Simulation summary

DFT (PBEsol) predicts that a (001)-oriented V₅Se₂S₂ surface (C2/m) (6.4 Å thin film) has a surface energy per unit area of 0.88 J m⁻². DFT-LDA predicts that a (101̄0)-oriented Rb₂LiCrBr₆ surface (P3̄m1) (18.9 Å thin film) has a maximum local spin moment of 2.887 μ_B. r2SCAN meta-GGA predicts that tantalum on the tungsten site (TaW) in Ba₂La₂ZnW₂O₁₂ (R3̄) (1/4 substitution) has an energy of substitution of 0.02 eV. N12 gives a (100)-oriented RaAgPoF surface (P4/nmm) (4.7 Å thin film) an IP of 3.40 eV. r2SCAN meta-GGA predicts that a (110)-oriented Nb₃V surface (Fm3̄m) (4.5 Å thin film) has a theoretical band gap of 0.00 eV. BEEF-vdW predicts that a neutral germanium-on-tin antisite (GeSn) (site 1 of 3) in Ba₂Au₃Sn₄Ge (P4̄m2) (supercell size: 30 atoms, reference: pure elements) (remark: doubtful: it includes the strain energy of another functional's geometry) has an energy of formation of 0.20 eV. MS-B86bl predicts that a (100)-oriented SrSnS₂ surface (Pmn2₁) (10.4 Å thin film) (remark: doubtful: it includes the strain energy of another functional's geometry) has a surface energy per unit area of 0.50 J m⁻². r2SCAN meta-GGA gives bismuth on the yttrium site (BiY) (12-fold site) in Y₈Te (P6̄2m) (1/24 substitution) a N(E) within ~0.4 eV of EF of 1.085 states/eV per atom. HSE06+D3(BJ) predicts that a 2D slab of TaMoSe₃Te (Cm) (layer count 1) has an IP of 5.56 eV. HSE06 hybrid DFT predicts that titanium on the zirconium site (TiZr) (17-fold site) in Zr₅CSb₃ (P6₃/mcm) (1/20 substitution) has an energy of substitution of 0.76 eV. HSE06 hybrid DFT predicts that IrAsTe (P2₁3) has a V/N of 19.6 Å³/atom. HSE06 hybrid DFT predicts that a (100)-oriented Ti₅In₂Sb surface (I4/mmm) (10.4 Å thin film) has a N(E) within ~0.2 eV of EF of 0.609 states/eV per atom. DFT (PBEsol) predicts that Pd3Ni (I4/mmm) (remark: without LO-TO splitting) has a maximum zone-center phonon frequency (no LO-TO splitting) of 239 cm⁻¹. DFT (PBEsol) predicts that ruthenium on the iridium site (RuIr) in Fe₇Ir (P4/mmm) (1/4 substitution) has a N(E) within ~0.4 eV of EF of 0.918 states/eV per atom, a spin polarisation in the vicinity of the Fermi level of 22.99 %, a net spin magnetization integrated over the cell of 68.99 μ_B and a maximum local spin moment of 2.467 μ_B. HSE12s gives the (100) surface of B19 TiAu (Pmma) (18.4 Å film) (remark: doubtful: the cells may be in different spin or electronic states, so their differences needn't come from the stated change) an E_vac − EF of 3.97 eV. MACE-MPA-0 (machine-learned potential) gives silver on the nickel site (AgNi) in Ti₂Pt₂NiCuAl₂ (P4̄m2) (1/4 substitution) an energy of substitution of 1.03 eV. DFT (PBEsol) predicts that Cs₄RuO₄ (I4/m) (remark: not the ground state) has a shear modulus (VRH average) of 9.14 GPa, a Hill Young's modulus EH of 24.30 GPa, a c11 of 40.77 GPa, a c12 of 13.70 GPa, a c13 of 15.03 GPa and a c33 of 43.97 GPa. HISS+SOC predicts that Sc4IrCuAuIn (P2/m) (remark: doubtful: it includes the strain energy of another functional's geometry) has a mixing energy relative to Sc₄IrCu₂In and Sc₄IrAu₂In in the R3̄m structure of -3.347 meV per atom. DFT (PBEsol) predicts that a (110)-oriented Fe₃Al₂B₂ surface (Cmmm) (11.4 Å thin film) has a ⟨dNN⟩ of 2.081 Å, a vertical distance between the film's topmost and bottommost nuclei of 10.82 Å and a closest atom–atom distance of 1.729 Å. HSE06 hybrid DFT predicts that a (100)-oriented Mn₂FeCo surface (I4̄m2) (3.5 Å thin film) has a N(E) within ~0.2 eV of EF of 0.170 states/eV per atom, a spin polarisation in the vicinity of the Fermi level of 16.86 % and a maximum local spin moment of 4.152 μ_B. r2SCAN meta-GGA predicts that Hf₅Zn₃ (P4/mmm) has a lattice parameter a of 3.234 Å, a c of 14.58 Å, a density of 11.86 g/cm3, a ⟨dNN⟩ of 2.877 Å and a closest atom–atom distance of 2.852 Å. BEEF-vdW gives a thin (110)-oriented layer of Ta₅Mo₄Co (approximately 9 Å thick, with Pt on the outermost Co sites) an E_vac − EF of 4.87 eV. HSE06 hybrid DFT predicts that Ni3AlAg2Cu9 (Cm) has a theoretical band gap of 0.00 eV. optB88-vdW predicts that InAlBSb3 (Imm2) has a N(E) within ~0.4 eV of EF of 0.111 states/eV per atom. HSE06 hybrid DFT predicts that In substituting for Pd in PdTe2 (P-3m1) (1 in 9) (remark: doubtful: it includes the strain energy of another functional's geometry) has an energy of substitution of 1.17 eV. vdW-DF predicts that a neutral vacant titanium site (VTi) in Ti₃Ga₂N (P4₁32) (supercell size: 24 atoms, reference: pure elements) (remark: doubtful: it includes the strain energy of another functional's geometry) has an energy of formation of 2.24 eV. r2SCAN meta-GGA gives sulfur on the boron site (SB) in CaPt₃B (P4mm) (1/8 substitution) (remark: doubtful) an energy of substitution of -0.07 eV. r2SCAN+D3(BJ) predicts that a 2D slab of TeSe₂ (C2/m) (3-layer-thick film) has a directional harmonic mean hole mass ⟨1/mh*⟩⁻¹ of 0.297 m_e. LAK predicts that a (001)-oriented K₂MgH₄ surface (I4/mmm) (6.7 Å thin film) has an E_vac − E_CBM of 0.46 eV. DFT (PBEsol) gives a thin (101̄1)-oriented layer of Ni₂AuIn₄ (ca. 7 Å thick, in the ordered crystal's own setting) a lattice parameter a of 4.169 Å, a lattice parameter b of 18.14 Å, a ⟨dNN⟩ of 2.589 Å and a height difference Δz between the highest and lowest atoms of 5.701 Å. HSE12 gives a (010)-oriented fergusonite TbTaO₄ surface (5.5 Å thin film) (remark: doubtful) a theoretical band gap of 6.14 eV. In experiments on bulk TbTaO4 (C2/c), the band gap is 4.0 eV (optical transmittance). r2SCAN+D3(BJ) predicts that a 2D slab of SnTeS₄ (Pmn2₁) (2-layer-thick film) has a ⟨dNN⟩ of 2.594 Å, a height difference Δz between the highest and lowest atoms of 9.012 Å and a mean spacing of neighbouring layers of 5.967 Å.